Calculated properties

B2 AlRu by BLYP => N(E) within ~0.2 eV of E_F 0.766 states/eV per atom, mean magnitude of the group velocity on the Fermi surface 5.691 10⁵ m/s
Si4GeC3 in P-43m, B substituting for Ge, 1 in 4 by DFT (PBE) => substitution energy E_sub -1.99 eV
wurtzite GaP in P6₃mc, (101̄0) slab, 13.5 Å film by rev-vdW-DF2 => E_vac − E_CBM 3.97 eV; vs experiment: GaP (cubic, F-43m): electron affinity = 3.8 eV
wurtzite HgS in P6₃mc by DFT (PBEsol) (remark: doubtful) => formation energy from the elements -0.17 eV atom⁻¹; vs experiment: HgS (red, P3121): formation enthalpy = -13.9 kcal/mol, or -0.3014 eV/atom (298 K)
SnO2 in P63mc, sheet, 1 layer by r2SCAN+D3(BJ) => cleaving energy 0.38 J/m^2
AlIn5P5As in P1 by PBE+D3(BJ) => hole effective mass m_h* harmonically averaged over directions 0.192 m₀
Sr₄H₄BrCl₃ in I4mm by DFT (PBE) => B_0 36 GPa
Cu₃NiAl₄ in Im3̄m by DFT-LDA => volume per atom 12.1 Å³ per atom
MoSTe, nanosheet by r2SCAN meta-GGA (remark: doubtful) => E_vac − E_CBM 4.07 eV
SnGeN2 in Ima2 by HSE06@PBE => calculated energy band gap 1.09 eV
ordered MoS₁.₅Se₀.₅ in P3m1 by rSCAN => calculated largest energy gap near the Fermi level 0.845 eV, calculated gap between the highest occupied and lowest unoccupied levels 0.845 eV; vs experiment: MoS1.5Se0.5 (alloy, P63/mmc): optical gap = 1.79 eV (1 layer, photoluminescence)
Cd₂ZnS₂Se in Imm2, (100) slab, 6.1 Å film by PBEsol+D3(BJ) => ionization potential 5.83 eV
Pb₂ZrTiO₆ in Pmm2 by SevenNet-0 (machine-learned potential) => highest zone-center phonon frequency of the computed cell 714.1 1/cm
tetragonal Sr₂NiWO₆, (100) slab, 8.4 Å film by DFT (PBE) (remark: not the ground state) => largest single-site spin moment (m_max) 1.495 μ_B
zinc-blende TiC in F-43m, (110) surface, 10.0 Å film by DFT (PBEsol) => ionization potential 3.67 eV
Cu₂Cd₅ in P6₃/mmc, neutral missing Cu atom (12-fold site), 28-atom cell by r2SCAN meta-GGA => N(E) within ~0.4 eV of E_F 0.265 states/eV per atom